Computed values

At the PBEsol level, Ti₃NbCo₄ in P4/mmm, No. 123 shows an a of 2.892 Å, a lattice constant c of 12.25 Å, a density ρ of 7.651 g/cm^3, an average distance from each atom to its closest neighbor of 2.505 Å and an average bond length from Nb to its 8 closest atoms of 2.736 Å.
At the r2SCAN level, a free-standing 2D crystal of GeBiSbTe₄ shows an a of 4.307 Å, a b-axis lattice constant of 7.469 Å and a thickness between the outermost atoms of 10.96 Å.
According to r2SCAN, Fe_Ru in Ca₂La₂Ru in P2/m, No. 10 (1 in 6) (remark: doubtful: the cells may differ in a second way, such as a distortion that only some of them made, so their differences needn't come from the stated change) has an a of 5.469 Å, a b-axis lattice constant of 5.469 Å, a lattice constant c of 5.965 Å, a ⟨dNN⟩ (dopant site, 6-fold coordination) of 2.792 Å and a ΔV_atom/V_atom of 0.089 %.
According to r2SCAN, Ge_Se in rocksalt MgSe (1 in 27) has an a of 5.480 Å, a ⟨dNN⟩ (dopant site, 6-fold coordination) of 2.778 Å and a ΔV_atom/V_atom of 0.413 %.
At the PBEsol level, Ag_Zn in a sheet of ZnPS₃ (1 in 6) shows an a of 5.910 Å, a b-axis lattice constant of 6.007 Å, a thickness between the outermost atoms of 4.164 Å, a ⟨dNN⟩ (dopant site, 4-fold coordination) of 2.562 Å and a relative variation of the area per atom of -0.312 %.
At the PBEsol level, Pd_Rh in RuRhCo in P3m1, No. 156 (1 in 9) shows an a of 2.627 Å, a lattice constant c of 6.321 Å, a ⟨dNN⟩ (dopant site, 12-fold coordination) of 2.650 Å and a ΔV_atom/V_atom of 0.290 %.
At the r2SCAN level, Ce2Si7 in Cmmm shows an a of 7.029 Å, a b-axis lattice constant of 9.926 Å, a lattice constant c of 4.455 Å, a density ρ of 5.095 g/cm^3, an average distance from each atom to its closest neighbor of 2.625 Å and a separation of the closest pair of atoms of 2.501 Å. In the lab, it shows a = 7.089, b = 9.964, c = 4.487 Å (on the paper's own axes).
According to r2SCAN, Pb_Al in Cu₉GaAl₂ in P4/mmm, No. 123 (1 in 8) has an a of 3.685 Å, a lattice constant c of 10.90 Å, a ⟨dNN⟩ (dopant site, 12-fold coordination) of 2.700 Å and a ΔV_atom/V_atom of 2.005 %.
According to r2SCAN, Sb_Te (site 2 of 3) in ordered Cd₀.₅Zn₀.₅Se₀.₂₅Te₀.₇₅ in P3m1, No. 156 (1 in 12) has an a of 4.362 Å, a lattice constant c of 14.65 Å, a ⟨dNN⟩ (dopant site, 4-fold coordination) of 2.708 Å and a ΔV_atom/V_atom of -0.450 %.
At the r2SCAN level, Y_La in LaCu₄In in F4̄3m, No. 216 (25% Y) shows an a of 7.319 Å, a ⟨dNN⟩ (dopant site, 16-fold coordination) of 3.020 Å and a ΔV_atom/V_atom of -1.755 %.
According to r2SCAN, O_N in MoN in P6₃/mmc, No. 194 (6.25% O) has an a of 2.849 Å, a lattice constant c of 11.45 Å, a ⟨dNN⟩ (dopant site, 6-fold coordination) of 2.232 Å and a ΔV_atom/V_atom of 0.320 %.
At the r2SCAN level, Ru_Ge in kesterite Cu₂ZnGeS₄ in I4̄, No. 82 (1 in 4) shows an a of 5.297 Å, a lattice constant c of 10.51 Å, a ⟨dNN⟩ (dopant site, 4-fold coordination) of 2.247 Å and a ΔV_atom/V_atom of -0.508 %.